First-principles data

monoclinic AgPt₂ (space group P2₁/m) by DFT (PBEsol) -> heat of formation 0.01 eV per atom
chalcopyrite AgAlS2 (space group I-42d) by OFR2 -> theoretical largest energy gap near the Fermi level 2.045 eV, theoretical energy gap between occupied and unoccupied states 2.045 eV; vs experimental value: band gap 3.13 eV (single crystal, room-temperature gap)
rhombohedral Ag₇Ca₃Pd₂ (space group R3̄m), point defect Co_Pd, with 16.7% cobalt by DFT (r2SCAN) (remark: doubtful: the cells may be in different spin or electronic states, so their differences needn't come from the stated change) -> mean density of states in a window of roughly ±0.4 eV centred on E_F 0.393 states/eV per atom, spin polarisation of the electronic states near the Fermi level -1.59 %, cell spin magnetic moment 2.032 μ_B, maximum site-projected spin moment 2.051 μ_B
Li5CuO4, (100) film, about 10 Å thick (on the ordered crystal's own axes), with Na for the outermost Li by HISS -> electron affinity χ 0.66 eV
trigonal AsBiHg (space group P3m1), point defect v_Hg⁰, 27-atom supercell, elemental reference states by r²SCAN+SOC (remark: doubtful: it includes the strain energy of another functional's geometry) -> E_f 0.15 eV
monoclinic HgSe₃Zn₂ (space group Cc) by DFT (PBEsol) (remark: without LO-TO splitting) -> top zone-centre optical mode 222 cm^-1
monoclinic CsIn₂O₂Rb (space group Cm) by hybrid DFT (HSE06) -> theoretical electronic band gap 1.31 eV
cubic Cl₆ReTl₂ (space group Fm3̄m) by hybrid DFT (HSE06) (remark: not the ground state) -> theoretical largest energy gap near the Fermi level 2.673 eV, theoretical energy gap between occupied and unoccupied states 2.673 eV, maximum site-projected spin moment 2.101 μ_B
Zr4SnPN2 (space group P-6m2), (11-20) surface, 5.0 Å film by DFT (r2SCAN) -> surface energy 1.66 J m⁻²
V2WSi6 (space group C222), (001) surface, 6.4 Å film by DFT (r2SCAN) -> mean density of states in a window of roughly ±0.2 eV centred on E_F 0.870 states/eV per atom
tetragonal Al₅Cu₄Rh (101) surface (space group P4/m), film 10.9 angstroms in thickness by vdW-DF -> E_vac − E_F 4.26 eV
rhombohedral Au₃In₃Sn (space group R3̄) by hybrid DFT (HSE06) -> mean density of states in a window of roughly ±0.4 eV centred on E_F 0.344 states/eV per atom